galenobismutite (PbBi2S4): calculated and measured properties

Volume: calculated: rVV10 26.06 Å³/atom; PBEsol, at 300 K with vibrations, on the crystal relaxed again in that 24.76 Å³/atom; revTPSS 24.89 Å³/atom; HSEsol 24.41 Å³/atom; DFT-LDA 23.7 Å³/atom; HSE 26.2 Å³/atom; r²SCAN 26.09 Å³/atom; GGA-PBEsol 24.37 Å³/atom; r2SCAN+rVV10 25 Å³/atom; PBE+D3 24.56 Å³/atom; vdW-DF-cx 24.49 Å³/atom; MS2 24.94 Å³/atom; r2SCAN+D4 25.34 Å³/atom; revPBE+D3 24.12 Å³/atom | experiment: 25.19 Å³/atom (diffraction); 25.03 Å³/atom (diffraction)
Bulk modulus: calculated: optB88-vdW 47.1 GPa; GGA-PBEsol 51.6 GPa; OFR2, Reuss's bound, as under hydrostatic pressure 42.5 GPa; r2SCAN, Reuss's bound, as under hydrostatic pressure 29.8 GPa; r2SCAN+rVV10 33.5 GPa; optB88-vdW, Reuss's bound, as under hydrostatic pressure 45.6 GPa; rev-vdW-DF2 51.6 GPa; r2SCAN+rVV10, Reuss's bound, as under hydrostatic pressure 26 GPa; rVV10 47.2 GPa; DFT-LDA 60.6 GPa; HSE06+D3 60 GPa; vdW-DF-cx 57.1 GPa; r2SCAN+D4 28.3 GPa; r²SCAN 34 GPa | experiment: 43.9 GPa (galenobismutite, single crystal, single-crystal X-ray diffraction); 51 GPa (galenobismutite, single crystal, third-order Birch-Murnaghan fit to 20.9 GPa, X-ray diffraction under pressure)
Density: calculated: r2SCAN+rVV10 7.15 g/cm³; r²SCAN 6.85 g/cm³; HSEsol 7.32 g/cm³; HSE 6.82 g/cm³ | experiment: 7.04 g/cm³ (galenabismuthite, 298 K, specific gravity)